Simulation summary

Task: estimate the PET-MAD-S 1.6 (machine-learned potential) result for SrI2 (space group Pnma).
Answer: volume 43.3 A^3/atom
Experimentally, it has a volume of 42.38 Å³/atom (diffraction).

Q: What does PET-OMAD-S (machine-learned potential) give for In2GaBi3 (space group P3m1)?
A: The elastic constant C44 is 12.61 GPa.